DFT results

TaP (tantalum monophosphide) (space group I4_1md, No. 109) by r2SCAN → a-axis length 3.318 Å, unit-cell parameter c 11.44 Å [measured: a = 3.32, c = 11.34 Å (body-centred tetragonal, non-centrosymmetric, single crystal, 300 K, x-ray diffraction)]
(110) Hf5MnRh4 surface (space group P4/mmm, No. 123), d_slab = 6.8 Å by PBEsol → WF 4.18 eV